Calculated properties

## Ge<sub>2</sub>Sb<sub>2</sub>Se<sub>5</sub> in Cm, No. 8, +1.5% uniaxial strain along [100]
SOGGA results
V/N: 24.8 Å³ per atom

## Mn<sub>3</sub>N in P6<sub>3</sub>22, No. 182
SevenNet-l3i5 (machine-learned potential) results
V/N: 10.6 Å³ per atom

## C<sub>4</sub>H<sub>6</sub>O<sub>2</sub> in P2<sub>1</sub>/c, No. 14
PET-OMAD-S+D3(BJ) (machine-learned potential) results
V/N: 8.8 Å³ per atom

## Cs<sub>6</sub>H<sub>2</sub>ClF<sub>3</sub> in Cm, No. 8
r²SCAN+D3(BJ) results
V/N: 30.5 Å³ per atom

## Sn<sub>2</sub>AlCo<sub>2</sub> in P-3m1, No. 164, +2% biaxial strain in the (10-10) plane
r²SCAN+rVV10 results
V/N: 16.1 Å³ per atom

## kesterite copper zinc germanium sulfide in I-4, No. 82, -2% uniaxial strain along [110]
LDA results
V/N: 17.6 Å³ per atom

## Zn<sub>2</sub>KCsSb<sub>2</sub> in P-3m1, No. 164
PET-OMat-S (machine-learned potential) results
V/N: 35.0 Å³ per atom

## Al<sub>3</sub>CuNi<sub>4</sub> in Pmmm, No. 47
PBEsol results
remark: doubtful: it relaxed to a cell whose proportions differ from the given one's by over 8%
V/N: 11.5 Å³ per atom

## GaAlN<sub>2</sub> in R-3m, No. 166
PBEsol results
V/N: 8.9 Å³ per atom

## Co<sub>4</sub>Fe<sub>3</sub>Ge in P4/mmm, No. 123
PET-OMat-S (machine-learned potential) results
V/N: 11.7 Å³ per atom

## Ni<sub>2</sub>WSi<sub>3</sub> in R3m, No. 160
PET-OMat-S (machine-learned potential) results
V/N: 13.9 Å³ per atom

## Sr6AlGaO2 in P4/mmm, P4/mmm order with 33% unlike pairs
PBEsol results
V/N: 26.4 Å³ per atom

## Ag<sub>8</sub>Ta in I4/mmm, No. 139, at 2 GPa
r2SCAN results
V/N: 17.2 Å³ per atom

## In2AlAsSb2 in F222, +3% uniaxial strain along [001]
PBEsol results
V/N: 24.4 Å³ per atom

## C<sub>3</sub>H<sub>5</sub>N<sub>3</sub>O<sub>8</sub> in Cmc2<sub>1</sub>, No. 36
r²SCAN+D3(BJ) results
V/N: 10.0 Å³ per atom
lab value: volume 10.48 Å³/atom (293 K, diffraction)

## InCu<sub>6</sub>Y<sub>6</sub>Ge<sub>2</sub> in C2/m, No. 12
PET-OMat-S (machine-learned potential) results
V/N: 20.2 Å³ per atom